{"formula": "monoclinic chromium thiophosphate", "sg": "C2/m", "xc": "DFT-LDA", "maximum atom-resolved spin moment [Bohr magnetons]": 2.769, "experiment": "ordered moment 2.8 μB (for Cr, give or take 0.1, at 3 K, by neutron diffraction, on a powder)"}
{"formula": "Nb4V2Si5", "sg": "Ibam", "xc": "GGA-PBE", "maximum atom-resolved spin moment [Bohr magnetons]": 0.000}
{"formula": "NaVW2O8", "sg": "P2/c", "xc": "PBE+U", "maximum atom-resolved spin moment [Bohr magnetons]": 1.880}
{"formula": "tetragonal EuRuAl3", "sg": "P4/mmm", "xc": "PBE+U", "maximum atom-resolved spin moment [Bohr magnetons]": 6.670}